Relaxed structures from a DFT study of interstitial Co in Pb2ZrTiO6 (R3m)

They can include metastable forms and reference structures, such as a clean host or a free molecule. Learned potentials proposed many of the starting structures, and made any amorphous part.

A periodic cell (1 Co, 36 O, 12 Pb, 6 Ti and 6 Zr atoms, charge +3, net moment 2 μB), relaxed in DD-RSH-CAM:
61
Lattice="5.7339 -6.621 -4.7477 -2.867 8.2762 -4.7477 5.7339 6.621 4.7477" pbc="T T T"
O 4.195 2.394 -7.603
Co 1.343 4.085 -6.419
Ti 2.92 1.565 -6.267
O 2.657 3.301 -5.362
O 1.33 5.617 -5.372
O 7.107 5.698 -5.317
O 4.311 5.771 -5.316
O 5.627 -1.702 -5.239
O 4.202 0.807 -5.245
Pb 3.09 -1.571 -4.824
Pb 5.763 3.482 -4.8
Pb 2.936 8.208 -4.769
Zr 5.767 0.09 -3.858
Zr 2.832 4.939 -3.905
Zr 8.556 5.05 -3.855
O 4.175 -0.862 -2.865
O 4.257 3.991 -2.906
O 6.992 4.122 -2.865
O 2.714 6.667 -2.887
O 4.175 8.97 -2.914
Pb 6.303 -2.976 -2.813
O 7.193 -0.917 -2.836
O 5.635 1.752 -2.807
O 1.271 4.091 -2.786
O 8.455 6.773 -2.847
O 1.509 9.045 -2.818
O 7.122 9.193 -2.726
Pb 8.751 1.711 -2.473
Pb 3.082 1.791 -2.49
Pb 0.203 6.549 -2.443
Pb 5.763 6.698 -2.379
Ti 2.804 -1.576 -1.526
Ti 8.685 -1.622 -1.485
Ti 5.767 3.312 -1.514
Ti 2.842 8.282 -1.498
Ti 0.045 3.309 -1.447
O 4.228 2.507 -0.572
O 9.964 2.467 -0.576
O 5.57 4.95 -0.57
O 1.401 7.432 -0.569
O 2.823 -0.063 -0.51
O 8.591 -0.041 -0.546
O 1.307 2.445 -0.46
O 7.084 2.495 -0.53
O 7.155 7.354 -0.549
O 4.252 7.45 -0.54
O 2.895 9.893 -0.53
O 4.218 12.469 -0.539
Pb 3.12 4.974 -0.138
Pb 0.165 0.102 -0.049
Pb 5.375 9.739 0.179
Zr 8.514 1.621 0.737
Zr 2.94 1.591 0.882
Zr 5.811 6.547 0.881
O 2.793 3.38 1.862
O 7.226 5.596 1.909
O 4.217 5.686 1.896
O 5.587 8.309 1.906
O 4.248 10.659 1.906
O 8.648 3.24 2.028
Pb 5.808 3.315 2.363

A periodic cell (1 Co, 36 O, 12 Pb, 6 Ti and 6 Zr atoms, charge +3, net moment 4 μB), relaxed in DD-RSH-CAM with forces of up to 0.17 eV/Å left:
61
Lattice="5.7339 -6.621 -4.7477 -2.867 8.2762 -4.7477 5.7339 6.621 4.7477" pbc="T T T"
O 4.2 2.391 -7.594
Co 1.335 4.081 -6.418
Ti 2.95 1.569 -6.228
O 1.322 5.614 -5.378
O 2.74 3.25 -5.298
O 7.119 5.712 -5.317
O 4.315 5.768 -5.312
O 5.623 -1.721 -5.219
O 4.228 0.782 -5.242
Pb 3.078 -1.629 -4.793
Pb 5.756 3.472 -4.808
Pb 2.92 8.185 -4.769
Zr 5.767 0.079 -3.858
Zr 2.846 4.916 -3.896
Zr 8.547 5.061 -3.852
O 4.17 -0.856 -2.856
O 4.273 4.002 -2.884
O 6.996 4.118 -2.871
O 2.718 6.66 -2.892
O 4.168 8.965 -2.921
Pb 6.309 -2.988 -2.756
O 7.181 -0.946 -2.832
O 5.621 1.753 -2.82
O 1.271 4.086 -2.784
O 8.465 6.775 -2.84
O 1.5 9.023 -2.822
O 7.117 9.214 -2.741
Pb 8.749 1.721 -2.502
Pb 3.077 1.782 -2.498
Pb 0.218 6.567 -2.436
Pb 5.782 6.711 -2.39
Ti 2.783 -1.566 -1.534
Ti 8.7 -1.617 -1.482
Ti 5.752 3.319 -1.526
Ti 2.852 8.288 -1.497
Ti 0.044 3.314 -1.433
O 8.593 -0.039 -0.556
O 4.223 2.511 -0.569
O 7.072 2.492 -0.556
O 9.956 2.461 -0.595
O 5.574 4.955 -0.568
O 1.415 7.428 -0.56
O 7.157 7.364 -0.553
O 4.268 7.46 -0.552
O 2.827 -0.065 -0.506
O 2.919 9.892 -0.54
O 4.228 12.46 -0.541
O 1.292 2.437 -0.444
Pb 3.113 4.983 -0.139
Pb 0.139 0.123 -0.023
Pb 5.392 9.763 0.198
Zr 8.472 1.637 0.713
Zr 2.94 1.591 0.876
Zr 5.807 6.557 0.867
O 8.56 3.281 1.949
O 2.776 3.378 1.864
O 7.209 5.641 1.929
O 4.202 5.696 1.881
O 5.578 8.324 1.883
O 4.255 10.654 1.886
Pb 5.856 3.318 2.348

A periodic cell (1 Co, 36 O, 12 Pb, 6 Ti and 6 Zr atoms, charge +2, net moment 1 μB), relaxed in DD-RSH-CAM:
61
Lattice="5.7339 -6.621 -4.7477 -2.867 8.2762 -4.7477 5.7339 6.621 4.7477" pbc="T T T"
O 4.205 2.393 -7.6
Co 1.343 4.084 -6.422
Ti 2.917 1.597 -6.244
O 4.212 0.796 -5.25
O 2.729 3.258 -5.314
O 1.323 5.704 -5.321
O 7.105 5.715 -5.311
O 4.309 5.766 -5.318
O 5.625 -1.706 -5.242
Pb 3.058 -1.59 -4.789
Pb 5.727 3.484 -4.791
Pb 2.944 8.199 -4.77
Zr 5.762 0.08 -3.872
Zr 2.816 4.934 -3.915
Zr 8.553 5.043 -3.854
O 4.173 -0.858 -2.865
O 4.261 4.004 -2.903
O 6.998 4.104 -2.866
O 2.728 6.663 -2.882
O 4.18 8.967 -2.913
Pb 6.277 -2.998 -2.782
O 7.177 -0.928 -2.841
O 5.621 1.747 -2.819
O 1.271 4.09 -2.788
O 8.484 6.746 -2.842
O 1.503 9.028 -2.83
O 7.137 9.104 -2.784
Pb 8.738 1.718 -2.456
Pb 3.084 1.777 -2.5
Pb 0.19 6.569 -2.453
Pb 5.783 6.74 -2.389
Ti 2.836 -1.595 -1.5
Ti 8.684 -1.62 -1.491
Ti 0.043 3.311 -1.451
Ti 5.769 3.313 -1.511
Ti 2.846 8.28 -1.5
O 8.574 -0.037 -0.565
O 4.224 2.51 -0.575
O 9.961 2.465 -0.582
O 5.579 4.939 -0.558
O 1.404 7.429 -0.571
O 4.255 7.45 -0.551
O 2.818 -0.046 -0.517
O 1.301 2.453 -0.458
O 7.082 2.48 -0.547
O 7.151 7.359 -0.549
O 2.907 9.89 -0.545
O 4.222 12.457 -0.54
Pb 3.12 4.968 -0.136
Pb 0.131 0.094 -0.01
Pb 5.402 9.761 0.161
Zr 8.542 1.631 0.773
Zr 2.94 1.592 0.873
Zr 5.808 6.556 0.886
O 2.779 3.378 1.858
O 7.212 5.628 1.915
O 4.203 5.692 1.886
O 5.591 8.32 1.897
O 4.256 10.654 1.895
O 8.578 3.286 1.977
Pb 5.866 3.33 2.355

A periodic cell (1 Co, 36 O, 12 Pb, 6 Ti and 6 Zr atoms, charge +1, net moment 2 μB), relaxed in DD-RSH-CAM:
61
Lattice="5.7339 -6.621 -4.7477 -2.867 8.2762 -4.7477 5.7339 6.621 4.7477" pbc="T T T"
O 4.263 2.414 -7.621
Co 1.357 4.08 -6.397
Ti 2.825 1.636 -6.232
O 5.611 -1.693 -5.268
O 4.283 0.776 -5.319
O 4.349 5.76 -5.342
O 7.143 5.778 -5.308
O 2.899 3.211 -5.215
O 1.372 5.87 -5.234
Pb 2.998 -1.563 -4.78
Pb 5.593 3.468 -4.779
Pb 3.032 8.203 -4.775
Zr 5.758 0.069 -3.894
Zr 2.755 4.94 -3.889
Zr 8.518 5.022 -3.873
O 7.168 -0.943 -2.861
O 4.158 -0.812 -2.877
O 4.313 4.078 -2.897
O 7.028 4.091 -2.853
O 2.959 6.691 -2.867
O 8.679 6.701 -2.853
O 4.241 9.033 -2.917
O 5.617 1.756 -2.847
O 1.313 4.105 -2.76
O 1.543 9.004 -2.841
O 7.229 8.983 -2.827
Pb 6.291 -3.04 -2.738
Pb 3.074 1.71 -2.489
Pb 8.687 1.766 -2.407
Pb -0.121 6.616 -2.432
Pb 5.594 6.689 -2.419
Ti 2.885 -1.623 -1.489
Ti 8.704 -1.601 -1.487
Ti 0.061 3.322 -1.469
Ti 5.775 3.325 -1.509
Ti 2.795 8.261 -1.52
O 2.789 0.011 -0.56
O 8.547 -0.02 -0.566
O 4.248 2.515 -0.585
O 7.115 2.487 -0.567
O 9.982 2.46 -0.583
O 5.593 4.948 -0.554
O 1.449 7.419 -0.565
O 4.315 7.486 -0.568
O 2.961 9.893 -0.563
O 4.274 12.441 -0.56
O 1.32 2.491 -0.46
O 7.207 7.361 -0.541
Pb 3.08 4.957 -0.116
Pb 0.179 0.072 -0.014
Pb 5.348 9.761 0.082
Zr 8.639 1.657 0.842
Zr 2.974 1.591 0.857
Zr 5.783 6.592 0.892
O 2.801 3.387 1.838
O 8.526 3.39 1.924
O 4.185 5.728 1.872
O 7.187 5.682 1.911
O 5.628 8.358 1.88
O 4.281 10.66 1.861
Pb 5.956 3.345 2.321

A periodic cell (1 Co, 36 O, 12 Pb, 6 Ti and 6 Zr atoms, net moment 1 μB), relaxed in DD-RSH-CAM with forces of up to 0.13 eV/Å left:
61
Lattice="5.7339 -6.621 -4.7477 -2.867 8.2762 -4.7477 5.7339 6.621 4.7477" pbc="T T T"
O 4.343 2.31 -7.601
Co 1.435 4.102 -6.392
Ti 2.778 1.629 -6.228
O 4.3 0.769 -5.311
O 7.165 5.766 -5.336
O 2.939 3.205 -5.208
O 4.393 5.802 -5.239
O 1.375 5.869 -5.218
O 5.659 -1.725 -5.011
Pb 3.052 -1.597 -4.75
Pb 5.546 3.443 -4.777
Pb 2.998 8.231 -4.775
Zr 5.731 0.093 -3.889
Zr 2.745 4.947 -3.918
Zr 8.507 5.012 -3.87
Pb 6.186 -2.974 -3.078
O 4.336 4.111 -2.899
O 4.249 9.018 -2.92
O 7.17 -0.912 -2.812
O 4.167 -0.819 -2.837
O 5.645 1.803 -2.836
O 7.03 4.119 -2.848
O 2.976 6.682 -2.843
O 8.709 6.682 -2.827
O 1.551 8.983 -2.845
O 7.286 9.003 -2.838
O 1.431 4.032 -2.74
Pb 5.504 6.558 -2.472
Pb -0.269 6.781 -2.521
Pb 8.706 1.608 -2.393
Pb 2.903 1.839 -2.421
Ti -0.017 3.323 -1.59
Ti 8.627 -1.663 -1.456
Ti 2.895 -1.59 -1.48
Ti 5.79 3.289 -1.514
Ti 2.774 8.245 -1.533
O 8.568 -0.013 -0.58
O 9.964 2.415 -0.576
O 4.264 2.517 -0.573
O 5.592 4.96 -0.585
O 4.311 7.468 -0.585
O 2.983 9.9 -0.582
O 4.285 12.443 -0.574
O 2.822 -0.013 -0.52
O 7.109 2.472 -0.547
O 1.485 7.439 -0.512
O 7.221 7.381 -0.534
O 1.391 2.39 -0.355
Pb 3.043 5.051 -0.119
Pb 0.183 0.169 -0.048
Pb 5.313 9.73 0.01
Zr 8.632 1.64 0.853
Zr 2.964 1.662 0.87
Zr 5.784 6.553 0.858
O 4.175 5.752 1.841
O 5.62 8.315 1.815
O 4.311 10.7 1.81
O 2.774 3.421 1.875
O 8.565 3.381 1.912
O 7.204 5.685 1.915
Pb 5.941 3.368 2.354

A periodic cell (1 Co, 36 O, 12 Pb, 6 Ti and 6 Zr atoms, charge -1), relaxed in DD-RSH-CAM:
61
Lattice="5.7339 -6.621 -4.7477 -2.867 8.2762 -4.7477 5.7339 6.621 4.7477" pbc="T T T"
O 4.207 2.281 -7.605
Ti 2.874 1.746 -6.166
O 2.919 3.346 -5.259
O 5.69 -1.785 -5.234
O 4.252 0.82 -5.25
O 1.365 5.827 -5.189
O 4.151 5.899 -5.25
O 6.961 5.797 -5.082
Pb 5.852 3.403 -4.652
Pb 2.986 8.209 -4.733
Zr 8.692 4.972 -3.853
Zr 5.647 0.087 -3.76
Zr 2.885 4.944 -3.833
O 7.196 3.979 -2.907
O 7.126 -0.94 -2.846
O 1.385 3.977 -2.815
O 8.473 6.642 -2.774
O 2.794 6.703 -2.807
O 1.36 8.919 -2.77
O 7.241 9.046 -2.833
O 4.128 9.132 -2.824
O 4.225 -0.918 -2.733
O 5.749 1.73 -2.716
O 4.418 4.225 -2.7
Pb 6.028 6.695 -2.596
Pb 5.91 -3.052 -2.463
Pb 2.439 1.492 -2.487
Pb 8.317 1.844 -2.404
Pb -0.001 6.885 -2.416
Pb 3.281 11.464 -2.431
Ti -0.099 3.311 -1.451
Ti 2.868 8.309 -1.473
Ti 2.95 -1.66 -1.422
Ti 8.627 -1.638 -1.439
Ti 5.632 3.53 -1.262
O 6.293 5.288 -0.849
O 2.758 -0.017 -0.524
O 8.414 0.005 -0.479
O 1.315 2.365 -0.511
O 9.984 2.44 -0.526
Pb 2.518 5.222 -0.532
O 1.388 7.445 -0.488
O 4.186 7.404 -0.51
O 7.167 7.677 -0.485
O 2.798 9.883 -0.516
O 4.261 12.506 -0.493
O 7.144 2.637 -0.45
O 4.268 2.576 -0.272
Pb 0.106 0.012 -0.021
Pb 8.555 4.992 -0.034
Pb 5.823 9.716 0.069
Zr 5.596 6.4 0.775
Zr 2.853 1.652 0.896
Zr 8.674 1.656 0.881
Co 4.154 4.035 0.964
O 7.251 5.785 1.822
O 5.781 8.233 1.868
O 4.363 10.611 1.931
O 8.516 3.385 1.97
O 2.718 3.316 2.084
O 4.182 5.628 2.071

A periodic cell (1 Co, 36 O, 12 Pb, 6 Ti and 6 Zr atoms, charge -1), relaxed in DD-RSH-CAM:
61
Lattice="5.7339 -6.621 -4.7477 -2.867 8.2762 -4.7477 5.7339 6.621 4.7477" pbc="T T T"
O 4.253 2.346 -7.603
Ti 2.771 1.698 -6.183
O 4.314 0.836 -5.312
O 4.304 5.783 -5.27
O 1.435 5.858 -5.283
O 5.811 -1.733 -5.212
O 2.92 3.275 -5.241
O 7.118 5.814 -5.145
Pb 5.58 3.37 -4.73
Pb 8.567 8.225 -4.682
Zr 5.627 0.006 -3.87
Zr 2.806 4.992 -3.938
Zr 8.562 4.932 -3.771
O 5.785 1.715 -2.887
O 4.388 4.148 -2.921
O 1.417 8.983 -2.875
O 4.193 -0.965 -2.845
O 0.119 1.796 -2.801
O 7.115 4.069 -2.784
O 8.687 6.696 -2.805
O 7.237 8.978 -2.787
O 4.194 9.108 -2.825
O 7.112 -0.851 -2.742
O 1.488 4.135 -2.661
O 3.008 6.589 -2.711
Pb 5.882 -2.983 -2.459
Pb -0.267 6.896 -2.523
Pb 8.28 1.448 -2.389
Pb 2.604 1.703 -2.415
Pb 5.555 6.595 -2.341
Pb 3.235 11.463 -2.245
Ti -0.136 3.269 -1.461
Ti 5.705 3.286 -1.549
Ti 2.822 8.273 -1.511
Ti 8.669 -1.685 -1.412
Ti 2.895 -1.578 -1.44
Pb 2.336 5.163 -0.694
O 2.851 0.001 -0.533
O 8.596 -0.038 -0.471
O 7.223 2.343 -0.498
O 4.321 2.418 -0.464
O 1.409 2.452 -0.526
O 1.451 7.31 -0.506
O 4.471 7.596 -0.451
O 3.045 10.046 -0.483
O 4.312 12.491 -0.5
O 10.079 2.465 -0.448
O 5.815 5.045 -0.436
O 7.261 7.446 -0.443
Pb 5.692 0.224 0.018
Pb 8.364 5.016 0.028
Pb 5.525 9.787 0.001
Co 4.313 4.141 0.769
Zr 8.634 1.649 0.893
Zr 2.832 1.737 0.903
Zr 5.639 6.602 0.958
O 7.272 5.826 1.935
O 2.78 3.389 2.038
O 8.426 3.37 1.958
O 4.421 10.691 1.963
O 4.204 5.797 2.08

A periodic cell (1 Co, 36 O, 12 Pb, 6 Ti and 6 Zr atoms, charge +1), relaxed in DD-RSH-CAM with forces of up to 0.11 eV/Å left:
61
Lattice="5.7339 -6.621 -4.7477 -2.867 8.2762 -4.7477 5.7339 6.621 4.7477" pbc="T T T"
O 4.206 2.469 -7.632
Co 1.398 4.118 -6.416
Ti 2.923 1.636 -6.264
O 5.65 -1.689 -5.27
O 4.242 0.819 -5.288
O 2.763 3.262 -5.306
O 1.361 5.742 -5.325
O 4.346 5.79 -5.34
O 7.152 5.767 -5.333
Pb 3.076 -1.578 -4.806
Pb 5.741 3.446 -4.771
Pb 2.961 8.22 -4.77
Zr 2.833 4.937 -3.951
Zr 5.794 0.071 -3.879
Zr 8.587 5.035 -3.853
Pb 6.191 -3.067 -2.921
O 7.249 -0.851 -2.851
O 4.212 -0.831 -2.887
O 5.678 1.781 -2.88
O 4.279 4.021 -2.909
O 7.008 4.156 -2.88
O 2.771 6.679 -2.919
O 8.527 6.765 -2.879
O 1.514 9.021 -2.861
O 4.201 9.004 -2.905
O 1.287 4.132 -2.827
O 7.175 9.114 -2.766
Pb 3.079 1.766 -2.486
Pb 0.178 6.539 -2.468
Pb 8.747 1.654 -2.419
Pb 5.791 6.695 -2.402
Ti 2.864 -1.62 -1.507
Ti 8.648 -1.631 -1.486
Ti 0.063 3.31 -1.53
Ti 5.793 3.324 -1.508
Ti 2.844 8.288 -1.53
O 8.605 -0.015 -0.558
O 4.291 2.471 -0.601
O 7.136 2.5 -0.569
O 10.021 2.463 -0.57
O 5.615 4.943 -0.569
O 1.427 7.41 -0.604
O 4.261 7.437 -0.579
O 7.173 7.373 -0.574
O 2.856 9.895 -0.566
O 4.264 12.427 -0.56
O 2.824 -0.038 -0.54
O 1.364 2.482 -0.513
Pb 3.091 5.035 -0.093
Pb 0.137 0.084 -0.036
Pb 5.401 9.773 0.006
Zr 8.593 1.66 0.819
Zr 2.955 1.625 0.856
Zr 5.835 6.595 0.888
O 2.89 3.395 1.852
O 7.23 5.642 1.899
O 4.239 5.744 1.86
O 5.676 8.33 1.925
O 4.281 10.705 1.933
O 8.64 3.335 1.969
Pb 5.782 3.394 2.344

A periodic cell (1 Co, 36 O, 12 Pb, 6 Ti and 6 Zr atoms, charge +1, net moment 2 μB), relaxed in DD-RSH-CAM with forces of up to 0.16 eV/Å left:
61
Lattice="5.7339 -6.621 -4.7477 -2.867 8.2762 -4.7477 5.7339 6.621 4.7477" pbc="T T T"
O 4.222 2.438 -7.619
Co 1.402 4.119 -6.397
Ti 2.948 1.61 -6.25
O 5.638 -1.698 -5.26
O 4.258 0.803 -5.292
O 2.828 3.234 -5.266
O 1.363 5.82 -5.279
O 4.356 5.809 -5.312
O 7.162 5.77 -5.324
Pb 3.076 -1.642 -4.787
Pb 5.724 3.448 -4.783
Pb 2.935 8.172 -4.796
Zr 5.779 0.076 -3.881
Zr 2.84 4.938 -3.927
Zr 8.57 5.042 -3.85
Pb 6.273 -3.031 -2.999
O 4.207 -0.841 -2.885
O 5.646 1.785 -2.88
O 4.302 4.044 -2.892
O 7.018 4.13 -2.88
O 2.784 6.682 -2.902
O 8.548 6.749 -2.858
O 1.527 9.016 -2.866
O 4.21 8.982 -2.915
O 7.18 9.08 -2.854
O 7.244 -0.844 -2.838
O 1.316 4.132 -2.785
Pb 8.729 1.648 -2.451
Pb 3.077 1.782 -2.506
Pb 0.169 6.518 -2.473
Pb 5.793 6.736 -2.407
Ti 2.849 -1.589 -1.489
Ti 8.661 -1.638 -1.478
Ti 0.057 3.304 -1.529
Ti 5.78 3.334 -1.509
Ti 2.831 8.278 -1.544
O 2.837 -0.011 -0.554
O 8.613 -0.01 -0.585
O 4.265 2.496 -0.598
O 7.115 2.479 -0.589
O 9.988 2.474 -0.594
O 5.633 4.946 -0.558
O 1.429 7.413 -0.597
O 4.267 7.446 -0.576
O 7.17 7.393 -0.578
O 2.887 9.898 -0.583
O 4.268 12.438 -0.559
O 1.332 2.488 -0.464
Pb 3.119 5.053 -0.121
Pb 0.082 0.124 0.001
Pb 5.32 9.73 0.041
Zr 8.551 1.643 0.781
Zr 2.958 1.613 0.862
Zr 5.842 6.592 0.886
O 8.578 3.338 1.916
O 2.867 3.386 1.879
O 4.237 5.735 1.857
O 7.232 5.662 1.912
O 5.682 8.334 1.935
O 4.307 10.711 1.902
Pb 5.836 3.39 2.341

A periodic cell (1 Co, 36 O, 12 Pb, 6 Ti and 6 Zr atoms, charge +2, net moment 3 μB), relaxed in DD-RSH-CAM:
61
Lattice="5.7339 -6.621 -4.7477 -2.867 8.2762 -4.7477 5.7339 6.621 4.7477" pbc="T T T"
O 4.211 2.389 -7.596
Co 1.331 4.068 -6.418
Ti 2.94 1.581 -6.231
O 4.232 0.784 -5.255
O 2.772 3.237 -5.291
O 1.327 5.748 -5.295
O 7.105 5.727 -5.299
O 4.309 5.765 -5.316
O 5.625 -1.715 -5.233
Pb 3.05 -1.626 -4.77
Pb 5.724 3.485 -4.795
Pb 2.925 8.175 -4.777
Zr 5.759 0.075 -3.874
Zr 2.825 4.932 -3.905
Zr 8.55 5.048 -3.855
O 4.17 -0.863 -2.864
O 4.272 4.013 -2.89
O 7.001 4.097 -2.869
O 2.739 6.66 -2.872
O 4.177 8.962 -2.914
Pb 6.29 -2.993 -2.783
O 7.175 -0.937 -2.844
O 5.608 1.744 -2.824
O 1.275 4.087 -2.782
O 8.497 6.736 -2.83
O 1.498 9.014 -2.831
O 7.134 9.068 -2.842
Pb 8.723 1.721 -2.47
Pb 3.085 1.77 -2.501
Pb 0.195 6.58 -2.458
Pb 5.798 6.767 -2.399
Ti 2.832 -1.575 -1.482
Ti 8.693 -1.625 -1.496
Ti 5.759 3.323 -1.519
Ti 2.849 8.281 -1.501
Ti 0.042 3.315 -1.446
O 8.562 -0.036 -0.585
O 4.218 2.519 -0.574
O 7.075 2.471 -0.567
O 9.952 2.464 -0.587
O 1.41 7.425 -0.567
O 2.829 -0.027 -0.522
O 5.587 4.936 -0.549
O 7.156 7.369 -0.549
O 4.262 7.457 -0.549
O 2.915 9.889 -0.544
O 4.231 12.454 -0.538
O 1.291 2.454 -0.443
Pb 3.128 4.973 -0.145
Pb 0.089 0.125 0.014
Pb 5.382 9.761 0.179
Zr 8.517 1.622 0.747
Zr 2.941 1.597 0.875
Zr 5.809 6.56 0.883
O 8.529 3.292 1.94
O 2.779 3.379 1.866
O 7.208 5.642 1.924
O 4.202 5.694 1.882
O 5.586 8.326 1.892
O 4.256 10.652 1.893
Pb 5.904 3.342 2.344

A periodic cell (1 Co, 36 O, 12 Pb, 6 Ti and 6 Zr atoms, charge +5, net moment 4 μB), relaxed in DD-RSH-CAM with forces of up to 0.16 eV/Å left:
61
Lattice="5.7339 -6.621 -4.7477 -2.867 8.2762 -4.7477 5.7339 6.621 4.7477" pbc="T T T"
O 1.598 2.524 -7.571
O 4.292 2.502 -7.618
O 2.973 0.117 -7.491
Pb 2.898 4.791 -7.153
Ti 2.822 1.563 -6.177
O 7.313 5.997 -5.354
O 5.816 -1.625 -5.28
O 4.381 0.928 -5.27
O 3.018 3.312 -5.271
O 1.388 5.718 -5.28
O 4.315 5.905 -5.251
Pb 5.551 3.149 -4.885
Pb 2.91 8.092 -4.822
Pb 5.822 -6.243 -4.535
Zr 2.793 4.916 -3.869
Zr 8.575 4.947 -3.888
Zr 5.559 -0.05 -3.841
O -1.267 4.227 -2.851
O 4.457 4.18 -2.854
O 4.205 9.14 -2.926
O 7.264 -0.762 -2.849
O 5.816 1.783 -2.846
O 7.18 4.193 -2.758
O 2.922 6.719 -2.834
O 1.558 9.178 -2.772
Pb 2.983 10.959 -2.8
O 4.136 -0.819 -2.71
O 1.513 4.025 -2.689
Pb 8.297 1.548 -2.559
Pb 2.459 1.745 -2.57
Pb 5.546 6.372 -2.63
Pb -0.226 6.578 -2.476
Ti 2.995 -1.839 -1.653
Ti 8.43 -1.614 -1.59
Ti -0.119 3.308 -1.557
Ti 5.626 3.264 -1.562
Ti 2.758 8.195 -1.472
O 8.478 0.052 -0.582
O 5.823 5.032 -0.594
O 4.31 7.528 -0.57
O 4.225 12.61 -0.571
O 2.931 -0.048 -0.46
O 1.385 2.454 -0.505
O 4.365 2.541 -0.475
O 10.082 2.511 -0.523
O 7.171 2.615 -0.52
O 1.491 7.461 -0.479
O 3.004 9.945 -0.541
Pb 8.252 4.752 -0.425
O 7.271 7.497 -0.386
Pb 2.482 4.925 -0.285
Pb 5.496 9.828 -0.157
Zr 5.62 6.671 0.679
Zr 8.644 1.603 0.775
Zr 2.925 1.812 0.892
O 5.787 8.444 1.846
O 8.536 3.384 1.914
O 2.769 3.487 1.945
O 4.362 5.788 2.048
O 6.989 5.748 2.089
Co 5.714 5.075 3.122

A periodic cell (1 Co, 36 O, 12 Pb, 6 Ti and 6 Zr atoms, charge +6, net moment 3 μB), relaxed in DD-RSH-CAM with forces of up to 0.10 eV/Å left:
61
Lattice="5.7339 -6.621 -4.7477 -2.867 8.2762 -4.7477 5.7339 6.621 4.7477" pbc="T T T"
O 3.963 2.494 -7.692
Pb 2.682 4.824 -7.21
Ti 2.889 1.649 -6.168
O 7.393 5.916 -5.509
O 5.614 -1.685 -5.294
O 4.251 0.866 -5.297
O 1.451 5.881 -5.329
O 2.784 3.308 -5.239
O 4.448 5.765 -5.16
Pb 3.102 -1.633 -4.966
Pb 5.757 3.116 -4.791
Pb 0.1 3.323 -4.823
Pb 8.087 8.511 -4.495
Zr 8.603 4.942 -3.927
Zr 5.883 -0.096 -3.827
Zr 2.946 4.92 -3.835
O 6.954 4.216 -2.968
O 8.377 6.785 -2.965
O 3.021 -3.103 -2.942
O 4.184 -0.773 -2.905
O 1.251 4.256 -2.871
O 1.249 8.886 -2.895
O 3.856 9.453 -2.899
O 5.682 1.72 -2.817
O 2.87 6.742 -2.824
O 7.031 9.217 -2.763
O 7.325 -0.958 -2.748
Pb 3.105 1.551 -2.68
Pb 2.188 10.766 -2.662
O 4.212 3.988 -2.628
Pb 0.061 6.48 -2.451
Pb 5.856 6.463 -2.549
Pb 8.821 1.683 -2.439
Ti 2.973 -1.654 -1.616
Ti 0.138 3.312 -1.58
Ti 8.482 -1.639 -1.464
Ti 5.861 3.347 -1.51
Ti 2.827 8.055 -1.463
O 2.986 0.04 -0.666
O 7.376 2.644 -0.702
O 2.561 9.964 -0.685
O 4.239 12.512 -0.704
O 1.589 2.652 -0.622
O 5.747 5.027 -0.638
O 10.225 2.294 -0.534
O 1.41 7.393 -0.521
O 4.25 7.538 -0.514
O 7.209 7.466 -0.547
O 8.694 -0.039 -0.444
Pb 3.143 4.664 -0.189
Pb 5.518 -0.154 -0.144
O 4.625 2.574 -0.134
Zr 2.603 1.462 0.701
Zr 5.788 6.73 0.72
Zr 8.379 1.795 0.893
O 5.781 8.467 1.806
O 4.249 10.68 1.918
O 3.089 3.266 1.952
O 4.491 5.727 1.996
O 7.129 5.753 1.984
Co 5.836 5.019 3.001

A periodic cell (36 O, 12 Pb, 6 Ti and 6 Zr atoms), relaxed in HSE06:
60
Lattice="5.7339 -6.621 -4.7477 -2.867 8.2762 -4.7477 5.7339 6.621 4.7477" pbc="T T T"
O 4.213 2.502 -7.651
Pb 3.081 4.831 -7.214
Ti 2.835 1.622 -6.244
O 5.762 -1.662 -5.329
O 4.323 0.827 -5.347
O 2.909 3.294 -5.324
O 1.386 5.789 -5.279
O 4.297 5.791 -5.34
O 7.14 5.809 -5.285
Pb 5.715 3.259 -4.752
Pb -2.768 8.225 -4.777
Pb 0.006 3.301 -4.745
Zr 5.685 -0.038 -3.875
Zr 2.864 4.944 -3.886
Zr 8.586 4.931 -3.881
O 4.171 -0.869 -2.861
O 7.234 -0.846 -2.888
O 5.757 1.743 -2.897
O 1.387 4.067 -2.87
O 4.428 4.124 -2.89
O 7.117 4.066 -2.861
O 2.971 6.708 -2.885
O 8.706 6.716 -2.895
O 1.532 9.018 -2.864
O 7.26 9.034 -2.854
O 4.221 9.102 -2.898
Pb 8.454 1.565 -2.45
Pb 2.757 1.573 -2.441
Pb -0.11 6.533 -2.444
Pb 5.605 6.548 -2.449
Ti 2.914 -1.694 -1.486
Ti 8.647 -1.685 -1.489
Ti -0.022 3.275 -1.49
Ti 5.714 3.289 -1.485
Ti 2.835 8.248 -1.49
O 2.799 -0.009 -0.572
O 8.54 -0.009 -0.576
O 1.416 2.48 -0.575
O 4.302 2.476 -0.577
O 7.14 2.463 -0.581
O 10.042 2.49 -0.564
O 5.745 4.948 -0.577
O 4.322 7.444 -0.599
O 7.217 7.434 -0.552
O 2.898 9.924 -0.579
O 4.292 12.417 -0.594
O 1.483 7.442 -0.542
Pb 5.833 -0.016 -0.017
Pb 2.788 4.945 -0.017
Pb 8.515 4.963 -0.013
Zr 2.933 1.62 0.863
Zr 8.664 1.632 0.868
Zr 5.681 6.602 0.875
O 2.782 3.394 1.863
O 8.508 3.404 1.864
O 4.182 5.743 1.884
O 7.219 5.769 1.853
O 5.751 8.37 1.863
O 4.43 10.756 1.857
Pb 5.923 3.232 2.295
